According to rev-vdW-DF2, tetragonal BiOBr (space group P4/nmm) (-4.5% biaxial strain in the (001) plane) has a volume per atom of 20.7 Å³/atom. Experiment gives unstrained BiOBr (P4/nmm) a volume of 20.64 Å³/atom (diffraction). According to r²SCAN, Mg₂SSe (space group Fmmm) has a volume per atom of 18.9 Å³/atom.